Calculated properties

* La4Zn4Ge2InSn [Imm2]: DFT (PBEsol) (remark: doubtful: the cell and its end members may not have kept one structure) energy of mixing ΔE_mix (reference states: La2Zn2GeSn and La2Zn2GeIn, both in space group P-6m2) 4.805 meV/atom
* CaAg3Al2 [Cmmm]: vdW-DF2 volume per atom 22 Å³ per atom
* BaZnGe [P6_3/mmc], biaxially strained by +0.8% in the (0001) plane: DFT (PBEsol) volume per atom 27 Å³ per atom [experiment: unstrained BaZnGe (P63/mmc): volume = 27.68 Å³/atom (diffraction)]
* BaSrH3Br [C2/m]: HSE06 hybrid DFT theoretical smallest direct gap 3.075 eV
* Sc3S4 [I4/mmm]: HSE06 hybrid DFT lowest ω_opt(Γ) (< 0 if imaginary) 144.6 cm-1
* NaLaAuP [F-43m]: HSE06 hybrid DFT theoretical Eg 0.6 eV
* CaWO4 [I41/a]: DFT (PBEsol) GH 28.72 GPa, Hill-averaged Young's modulus 77.10 GPa, second-order elastic constant C11 142.8 GPa, second-order elastic constant C12 70.71 GPa, second-order elastic constant C13 45.89 GPa, second-order elastic constant C33 128.5 GPa [experiment: shear modulus = 37.23 GPa (tetragonal, 293 K, Hill average of measured adiabatic single-crystal elastic constants), Young's modulus = 96 GPa, C11 = 143 GPa (single crystal, 293 K), C12 = 61 GPa (scheelite, single crystal, 298 K), C13 = 56.17 GPa (300 K, ultrasound velocities), C33 = 128 GPa (single crystal, 293 K)]
* Sn5Se6 [C2/m]: AM05 (remark: doubtful: it includes the strain energy of another functional's geometry) formation energy from the elements -0.4 eV per atom
* MgAgZn2 [I4/mmm]: PET-MAD-S 1.6 (machine-learned potential) (remark: without LO-TO splitting) maximum zone-center phonon frequency (no LO-TO splitting) 252 cm-1
* YNbO4 [P2/c]: r2SCAN meta-GGA volume per atom 12 Å³ per atom [experiment: YNbO4 (C2/c): volume = 12.22 Å³/atom (diffraction)]
* Mg2ThS4 [Cmmm]: r2SCAN meta-GGA (remark: doubtful) me* 0.36 mₑ
* Sr3Bi2Se6 [R-3m], -1.5% axial strain in the [1-100] direction: rVV10 strain energy 1.212 meV/atom, applied uniaxial stress (σ > 0 for tension) -0.840 GPa
* HfIn2 [P4/mmm]: HSE06 hybrid DFT N(E) within ~0.4 eV of EF 0.541 states/eV per atom
* Sr3CaAu4P4 [C2/m]: HSE06 hybrid DFT volume per atom 23 Å³ per atom
* Ru3Ga [I4/mmm], on the lattice of Mn3Ga: DFT-LDA N(E) within ~0.2 eV of EF 1.094 states/eV per atom, avg. Fermi velocity vF 3.652 10⁵ m/s
* GaAlBiSb [Cc]: DFT (PBEsol) GH 25.70 GPa, Hill-averaged Young's modulus 65.24 GPa, max. Γ phonon freq. (computed cell) 303.0 cm-1, energy of mixing ΔE_mix (reference states: GaAlBi2 and GaAlSb2, both in space group I-42d) 3.767 meV/atom, polycrystalline Poisson's ratio ν (Hill average) 0.270, polycrystalline longitudinal sound velocity 3.731 km/s
* W4V2CN5 [P3m1]: r2SCAN meta-GGA intrinsic resistivity at 300 K 38 uOhm cm
* ordered Cs0.4Li0.6I [C2/m], pressurized to 8 GPa: PET-MAD-S 1.6 (machine-learned potential) volume per atom 29 Å³ per atom
* TaRu2Pt [I-4m2]: DFT (PBEsol) second-order elastic constant C13 211.3 GPa, second-order elastic constant C33 501.9 GPa, second-order elastic constant C44 210.0 GPa, isotropically averaged Drude plasma energy 4.576 eV, ħω_p,ab 4.713 eV, ħω_p,c 4.288 eV
* Ni3N [P6322]: r2SCAN+rVV10 N(E) within ~0.2 eV of EF 0.558 states/eV per atom
* α-AgGaO2, sheared by +3% between the [11-20] and [0001] axes: DD-PBE0 theoretical Eg 2.1 eV [experiment: unstrained AgGaO2 (α, delafossite, R-3m): band gap = 2.38 eV]
* BaGaAlSe4 [P4/nbm], biaxially strained by -0.75% in the (001) plane: r2SCANh theoretical Eg 2.9 eV
* RbNaBe2P2 [P4mm]: optB88-vdW me* 0.23 mₑ
* GeSbTe3 [R3m]: vdW-DF3-opt1 N(E) within ~0.2 eV of EF 0.584 states/eV per atom